First-principles data

PBE run on PbCdTi2 in Pmmm, +0.75% isotropic strain within the (001) plane finished: volume = 20 Å^3/atom
PBE+D3(BJ) run on MoTaS4 in R3m finished: volume = 18 Å^3/atom
PBE run on Pb6Ni4Tb in I-42m finished: enthalpy of formation = 0.0 eV/atom
PET-MAD-S 1.6+D3(BJ) (machine-learned potential) run on zinc-blende GaSb in F-43m, +2% biaxial strain in the (001) plane, other dimensions held finished: strain energy = 7.838 meV atom⁻¹, average in-plane normal stress (+ tensile, − compressive) = 2.095 GPa
PBE run on GdYBi2 in R-3m finished: density = 8.547 g/cm³, mean nearest-neighbor separation = 3.178 Å, cell length a = 4.502 Å, c = 22.05 Å, average nearest-neighbor distance at the 6-coordinate Bi site = 3.183 Å
SevenNet-l3i5 (machine-learned potential) run on Sn3Co5Au4 in P3m1 finished: enthalpy of formation = 0.2 eV/atom
PBEsol run on PtSr4O6 in R-3c (remark: doubtful) finished: directional harmonic mean hole mass ⟨1/mh*⟩⁻¹ = 1.459 mₑ
LAK run on Pt8Ge3Si in P-6m2 finished: DOS within ~0.4 eV of EF = 0.379 states/eV per atom
PBEsol run on InGaSSe, sheet finished: calculated minimum direct energy gap = 1.379 eV
PBE run on brownmillerite In2Sr2O5 in Ima2, +1.6% strain along [100], no Poisson relaxation finished: conduction-band effective mass = 0.27 mₑ
PET-OMat-S+D3(BJ) (machine-learned potential) run on Sn4S7Se in P3m1 finished: C44 = 10.03 GPa
PET-OMat-S (machine-learned potential) run on Hf3SnO8 in P-4m2, at 2 GPa finished: volume = 11 Å^3/atom
PBE run on GaCr2AuO4 in C2/m (remark: not the ground state) finished: DOS within ~0.2 eV of EF = 0.185 states/eV per atom, spin polarization around the Fermi energy = 27.37 %, maximum local spin moment = 2.331 μ_B
rev-vdW-DF2 run on FeRuBi2O6 in Pmm2, +1% (100) biaxial strain, out-of-plane dimension fixed (remark: doubtful) finished: mean nearest-neighbor separation = 2.001 Å, shortest bond length from O to its first coordination sphere = 1.845 Å, longest O bond length in the first coordination shell = 2.266 Å
PBE run on 4H-Ge, -4.5% isotropic strain within the (0001) plane finished: volume = 22 Å^3/atom [experiment: unstrained Ge (Fd-3m): volume = 22.64 Å³/atom (298 K, diffraction)]
r²SCAN run on Li2SiWO6 in P4/m (remark: doubtful) finished: conduction-band effective mass = 0.86 mₑ
GFN1-xTB (tight binding) run on ZrW3Se8 in Pmm2, ε_[001] = +0.5%, uniaxial finished: calculated energy gap = 0.0 eV
LDA (VWN) run on Ni2Pd3PtSi3 in Amm2 finished: DOS within ~0.2 eV of EF = 0.218 states/eV per atom
PBE run on WSeTe, atomically thin sheet (remark: doubtful) finished: E_vac − E_CBM = 3.9 eV
PBEsol run on MnCr3Se4 in P2/m, ε_[100] = +2.4%, uniaxial finished: net spin moment = 0.1 μB per atom
HSE06@PBE run on 2H-WSSe in P6_3mc, +2% (0001) biaxial strain, out-of-plane dimension fixed finished: calculated minimum direct energy gap = 1.954 eV [experiment: WSSe (alloy, P63/mmc): optical gap = 1.77 eV (1 layer, micro-photoluminescence peak)]
revPBE run on rhombohedral FeBiO3 in R3c (remark: not the ground state) finished: maximum local spin moment = 4.007 μ_B [experiment: ordered moment = 3.9 μB (for Fe, give or take 0.2, including the spin that spreads onto neighbouring oxygen, at 5 K, by inelastic neutron scattering, on a single crystal)]
LDA run on Zn2Mg6Te7Se in Imm2 finished: conduction-band effective mass = 0.26 mₑ
PBEsol run on Al3Ga4N4Sb3 in Cm finished: enthalpy of formation = -0.3 eV/atom
rev-vdW-DF2 run on WHfS3Se in P3m1, keeping the HfZrS3Se lattice finished: mean nearest-neighbor separation = 2.546 Å, average nearest-neighbor distance at the 6-coordinate W site = 2.505 Å
PBE run on PtAg2F6 in P-3m1 (remark: doubtful) finished: directional harmonic mean hole mass ⟨1/mh*⟩⁻¹ = 7.299 mₑ
PW91 run on CoGe in F-43m finished: DOS within ~0.2 eV of EF = 0.622 states/eV per atom, Fermi-surface average of vF = 5.028 10⁵ m/s
PET-MAD-S 1.6 (machine-learned potential) run on β-Ti finished: volume = 17 Å^3/atom [experiment: volume = 17.68 Å³/atom (298 K, diffraction)]
HSE06 run on Ga2SeS, sheet (remark: doubtful) finished: ionization potential = 6.5 eV
PET-MAD-S 1.6 (machine-learned potential) run on Au2CuIn in P4/mmm, +1% biaxial strain in the (001) plane finished: volume = 17 Å^3/atom
HSEsol run on Cr4OSe3Cl4 in Pmm2, keeping the Cr4OS3Cl4 lattice finished: net spin moment = 1.0 μB per atom
PBEsol run on InGaSb2 in P3m1 finished: C44 = 18.98 GPa, Hill-averaged Poisson ratio = 0.285, estimated Vickers hardness (empirical correlation) = 3.491 GPa, vL (polycrystal) = 3.698 km s⁻¹, shear sound speed (polycrystalline) = 2.027 km s⁻¹, Debye temperature ΘD from the average sound velocity = 212.9 K